h-ScN [P63/mmc]; PBE; G_H: 69.78 GPa; polycrystalline Young's modulus (Hill): 182.9 GPa; Poisson's ratio (Voigt–Reuss–Hill average): 0.310; isotropic aggregate V_P: 8.394 km s⁻¹; transverse acoustic velocity v_T in polycrystalline form: 4.400 km s⁻¹
3C-SiC [F-43m]; LDA; G_H: 192.2 GPa; polycrystalline Young's modulus (Hill): 451.0 GPa; elastic stiffness coefficient c11: 403.0 GPa; elastic stiffness coefficient c12: 143.8 GPa; elastic stiffness coefficient c44: 250.3 GPa; vs expt.: shear modulus 192 GPa (zinc blende (3C, beta), quoted earlier experiment), Young's modulus 480 GPa (β, zincblende), C11 390 GPa (cubic), C12 142 GPa (zinc blende (3C, beta), quoted earlier experiment), C44 256 GPa (zinc blende (3C, beta), quoted earlier experiment)
rhombohedral C3GeSi6 [R3m]; PET-MAD-S 1.6 (machine-learned potential); G_H: 82.00 GPa; polycrystalline Young's modulus (Hill): 201.4 GPa; elastic stiffness coefficient c11: 206.8 GPa; elastic stiffness coefficient c12: 52.33 GPa; elastic stiffness coefficient c13: 73.53 GPa; elastic stiffness coefficient c33: 334.5 GPa
Cr6CdGe [Pm-3]; MACE-MPA-0 (machine-learned potential); G_H: 67.56 GPa; polycrystalline Young's modulus (Hill): 180.4 GPa; elastic stiffness coefficient c11: 281.4 GPa; elastic stiffness coefficient c12: 133.4 GPa; elastic stiffness coefficient c44: 63.57 GPa; Poisson's ratio (Voigt–Reuss–Hill average): 0.336
trigonal GaB3N2As2 [P3m1]; GFN1-xTB (tight binding); G_H: 37.94 GPa; polycrystalline Young's modulus (Hill): 105.5 GPa; elastic stiffness coefficient c11: 209.7 GPa; elastic stiffness coefficient c12: 197.5 GPa; elastic stiffness coefficient c13: 65.04 GPa; elastic stiffness coefficient c33: 379.5 GPa
monoclinic CuCo2Ni3 [C2/m]; MACE-MPA-0 (machine-learned potential); G_H: 95.87 GPa; polycrystalline Young's modulus (Hill): 247.2 GPa
tetragonal Pb5STe4 [I4/mmm]; PET-MAD-S 1.6 (machine-learned potential); G_H: 20.31 GPa; polycrystalline Young's modulus (Hill): 52.09 GPa; elastic stiffness coefficient c11: 67.18 GPa; elastic stiffness coefficient c12: 44.90 GPa; elastic stiffness coefficient c13: 7.44 GPa; elastic stiffness coefficient c33: 105.2 GPa
tetragonal SnGeS2 [P4/mmm]; LDA (remark: doubtful); G_H: 36.36 GPa; polycrystalline Young's modulus (Hill): 92.91 GPa; elastic stiffness coefficient c11: 113.4 GPa; elastic stiffness coefficient c12: 78.30 GPa; elastic stiffness coefficient c13: 15.56 GPa; elastic stiffness coefficient c33: 181.4 GPa
chalcopyrite cadmium tin diarsenide [I-42d]; PET-OMAD-S (machine-learned potential); G_H: 24.58 GPa; polycrystalline Young's modulus (Hill): 64.02 GPa; elastic stiffness coefficient c11: 75.81 GPa; elastic stiffness coefficient c12: 43.71 GPa; elastic stiffness coefficient c13: 43.31 GPa; elastic stiffness coefficient c33: 73.42 GPa; vs expt.: Young's modulus 75 GPa
Nb3CN [R3m]; PET-OMAD-S (machine-learned potential); G_H: 75.80 GPa; polycrystalline Young's modulus (Hill): 204.9 GPa; elastic stiffness coefficient c11: 378.2 GPa; elastic stiffness coefficient c12: 129.0 GPa; elastic stiffness coefficient c13: 177.8 GPa; elastic stiffness coefficient c33: 346.0 GPa
rhombohedral Mn2Co4TlGa [R-3m]; PET-OMat-S (machine-learned potential); G_H: 70.02 GPa; polycrystalline Young's modulus (Hill): 179.7 GPa; elastic stiffness coefficient c11: 260.0 GPa; elastic stiffness coefficient c12: 87.69 GPa; elastic stiffness coefficient c13: 76.14 GPa; elastic stiffness coefficient c33: 243.7 GPa
rhombohedral Ge2S3Te [R-3m]; SevenNet-l3i5 (machine-learned potential); G_H: 17.27 GPa; polycrystalline Young's modulus (Hill): 45.52 GPa; elastic stiffness coefficient c11: 61.95 GPa; elastic stiffness coefficient c12: 26.52 GPa; elastic stiffness coefficient c13: 28.75 GPa; elastic stiffness coefficient c33: 88.37 GPa
HfNbC2 [P4/mmm]; MACE-MPA-0 (machine-learned potential); G_H: 197.0 GPa; polycrystalline Young's modulus (Hill): 485.1 GPa; elastic stiffness coefficient c11: 564.7 GPa; elastic stiffness coefficient c12: 212.7 GPa; elastic stiffness coefficient c13: 132.6 GPa; elastic stiffness coefficient c33: 622.6 GPa
hexagonal MoWCo4 [P-6m2]; PET-OMat-S (machine-learned potential); G_H: 106.8 GPa; polycrystalline Young's modulus (Hill): 274.3 GPa; elastic stiffness coefficient c11: 373.4 GPa; elastic stiffness coefficient c12: 130.4 GPa; elastic stiffness coefficient c13: 137.3 GPa; elastic stiffness coefficient c33: 351.1 GPa
hexagonal Al2SeS [P-6m2]; MACE-MPA-0+D3(BJ) (machine-learned potential); G_H: 22.59 GPa; polycrystalline Young's modulus (Hill): 56.56 GPa; elastic stiffness coefficient c11: 99.42 GPa; elastic stiffness coefficient c12: 32.69 GPa; elastic stiffness coefficient c13: 14.67 GPa; elastic stiffness coefficient c33: 47.63 GPa
hexagonal Ca3Cu3SbPAs [P-6]; MACE-MPA-0 (machine-learned potential); G_H: 27.65 GPa; polycrystalline Young's modulus (Hill): 72.10 GPa; elastic stiffness coefficient c11: 84.86 GPa; elastic stiffness coefficient c12: 46.68 GPa; elastic stiffness coefficient c13: 45.66 GPa; elastic stiffness coefficient c33: 108.0 GPa
antifluorite dimagnesium germanide [Fm-3m]; r²SCAN; G_H: 50.23 GPa; polycrystalline Young's modulus (Hill): 116.5 GPa; elastic stiffness coefficient c11: 125.8 GPa; elastic stiffness coefficient c12: 22.63 GPa; elastic stiffness coefficient c44: 49.35 GPa; vs expt.: shear modulus 46.8 GPa (Voigt average from measured stiffnesses), C11 118 GPa (single crystal, 298 K, adiabatic), C12 23 GPa (single crystal, 298 K, adiabatic), C44 46.5 GPa (sound velocities)
wurtzite indium(III) nitride [P63mc]; PBE+D3(BJ); G_H: 52.16 GPa; polycrystalline Young's modulus (Hill): 137.8 GPa; elastic stiffness coefficient c11: 204.8 GPa; elastic stiffness coefficient c12: 100.5 GPa; elastic stiffness coefficient c13: 82.17 GPa; elastic stiffness coefficient c33: 212.8 GPa; vs expt.: C12 104 GPa (wurtzite, 300 K); InN (P63mc): C11 225 GPa (film, grazing-incidence inelastic x-ray scattering), C13 108 GPa (film, grazing-incidence inelastic x-ray scattering), C33 265 GPa (film, grazing-incidence inelastic x-ray scattering)
monoclinic Ti6CP5 [P2/m]; SevenNet-l3i5 (machine-learned potential); G_H: 54.04 GPa; polycrystalline Young's modulus (Hill): 144.0 GPa
cubic Ti4CN3 [Pm-3m]; GFN1-xTB (tight binding); G_H: 116.5 GPa; polycrystalline Young's modulus (Hill): 301.8 GPa; elastic stiffness coefficient c11: 400.8 GPa; elastic stiffness coefficient c12: 168.0 GPa; elastic stiffness coefficient c44: 116.6 GPa; Poisson's ratio (Voigt–Reuss–Hill average): 0.295
trigonal AuCuIn2 [P-3m1]; PET-OMat-S (machine-learned potential); G_H: 13.94 GPa; polycrystalline Young's modulus (Hill): 39.16 GPa; elastic stiffness coefficient c11: 76.41 GPa; elastic stiffness coefficient c12: 67.20 GPa; elastic stiffness coefficient c13: 50.55 GPa; elastic stiffness coefficient c33: 131.1 GPa
zinc-blende SiGe; PBE; G_H: 55.87 GPa; polycrystalline Young's modulus (Hill): 133.9 GPa; elastic stiffness coefficient c11: 130.1 GPa; elastic stiffness coefficient c12: 45.75 GPa; elastic stiffness coefficient c44: 67.46 GPa
tetragonal Tl2Te5 [I4/m]; LDA; G_H: 14.45 GPa; polycrystalline Young's modulus (Hill): 35.81 GPa; elastic stiffness coefficient c11: 44.82 GPa; elastic stiffness coefficient c12: 9.27 GPa; elastic stiffness coefficient c13: 12.14 GPa; elastic stiffness coefficient c33: 49.32 GPa
trigonal Ca3Ag3AsP2 [P3]; PBEsol; G_H: 45.72 GPa; polycrystalline Young's modulus (Hill): 114.1 GPa; Γ-point frequency of the computational cell's topmost phonon branch: 271.6 cm⁻¹; energy difference ΔE with respect to the P-62m arrangement having 67% dissimilar-atom pairs: 2.151 meV per atom; Poisson's ratio (Voigt–Reuss–Hill average): 0.248; isotropic aggregate V_P: 4.997 km s⁻¹
TiC [P63/mmc]; MACE-MPA-0 (machine-learned potential); G_H: 95.22 GPa; polycrystalline Young's modulus (Hill): 242.3 GPa; elastic stiffness coefficient c11: 260.1 GPa; elastic stiffness coefficient c12: 173.8 GPa; elastic stiffness coefficient c13: 63.69 GPa; elastic stiffness coefficient c33: 484.0 GPa; vs expt.: TiC (face centered cubic, Fm-3m): shear modulus 186 GPa; TiC (fcc, Fm-3m): Young's modulus 470 GPa
hexagonal AuCuSn2 [P-6m2]; MACE-MPA-0 (machine-learned potential); G_H: 18.92 GPa; polycrystalline Young's modulus (Hill): 52.10 GPa; elastic stiffness coefficient c11: 90.20 GPa; elastic stiffness coefficient c12: 66.89 GPa; elastic stiffness coefficient c13: 50.59 GPa; elastic stiffness coefficient c33: 118.4 GPa
cubic perovskite BaMoO3; PET-OMat-S (machine-learned potential); G_H: 57.58 GPa; polycrystalline Young's modulus (Hill): 153.1 GPa; elastic stiffness coefficient c11: 205.7 GPa; elastic stiffness coefficient c12: 121.6 GPa; elastic stiffness coefficient c44: 71.09 GPa; Poisson's ratio (Voigt–Reuss–Hill average): 0.330; vs expt.: shear modulus 94 GPa (cubic perovskite)
tetragonal SrAgSeCl [P4/nmm]; PET-MAD-S 1.6 (machine-learned potential); G_H: 19.04 GPa; polycrystalline Young's modulus (Hill): 49.61 GPa; elastic stiffness coefficient c11: 77.27 GPa; elastic stiffness coefficient c12: 26.55 GPa; elastic stiffness coefficient c13: 29.67 GPa; elastic stiffness coefficient c33: 54.45 GPa
rhombohedral MgZnO2 [R-3m]; PBE; G_H: 76.50 GPa; polycrystalline Young's modulus (Hill): 197.7 GPa; energy per atom referenced to the Pmn21 structure: 20.81 meV per atom
trigonal KTlBr2 [P-3m1]; PBEsol; G_H: 6.97 GPa; polycrystalline Young's modulus (Hill): 18.50 GPa; elastic stiffness coefficient c11: 22.50 GPa; elastic stiffness coefficient c12: 14.49 GPa; elastic stiffness coefficient c13: 14.20 GPa
Sn2Ge5Te7 [C2/m]; PET-OMAD-S (machine-learned potential); G_H: 27.74 GPa; polycrystalline Young's modulus (Hill): 69.48 GPa
HfTiCoSi2 [I-4m2]; PET-OMat-S (machine-learned potential); G_H: 50.02 GPa; polycrystalline Young's modulus (Hill): 135.8 GPa; elastic stiffness coefficient c11: 198.5 GPa; elastic stiffness coefficient c12: 141.8 GPa; elastic stiffness coefficient c13: 123.2 GPa; elastic stiffness coefficient c33: 260.8 GPa